With HSE12s, we obtain for TaVPt6 [Cmmm, No. 65] (remark: doubtful) a volume of 15 Å³ per atom.
With r2SCAN, we obtain for tantalum pentoxide [Pmmn, No. 59] (+1.5% equibiaxial strain in (001)) a volume of 14 Å³ per atom. As measured, unstrained Ta2O5 (Pmmm) has a volume of 12.73 Å³/atom (diffraction).
Calculations on rocksalt indium phosphide with r2SCAN yield a volume of 21 Å³ per atom. Experiment gives InP (F-43m) a volume of 25.03 Å³/atom (diffraction).
Calculations on K2RbSc3S6 [Cm, No. 8] with PBEsol yield a volume of 23 Å³ per atom.
With MACE-MPA-0 (machine-learned potential), we obtain for Ti2Mo [Cmcm] a volume of 17 Å³ per atom.
Calculations on MgCd4Te5 [I-4m2, No. 119] (-2% equibiaxial strain in (001)) with r2SCAN yield a volume of 34 Å³ per atom.
With vdW-DF-cx, we obtain for BaSnS3 [C2/m, No. 12] a volume of 25 Å³ per atom.
Calculations on Pt3In4 [Cmmm] with r2SCAN yield a volume of 19 Å³ per atom.
Calculations on diiron phosphide [I4/mcm, No. 140] with HSE06 (remark: doubtful) yield a volume of 13 Å³ per atom. In the lab, Fe2P (P-62m) shows a volume of 11.42 Å³/atom (85 K, diffraction).
Calculations on W6AlGa2C3 [Cm, No. 8] with HSEsol yield a volume of 13 Å³ per atom.
With WC, we obtain for hafnium silicate [I41/amd, No. 141] (at 15 GPa) a volume of 10 Å³ per atom. Experiment gives HfSiO4 (I41/amd) at ambient pressure a volume of 10.73 Å³/atom (diffraction).
Calculations on MgScPdNi [F-43m, No. 216] with HISS yield a volume of 16 Å³ per atom.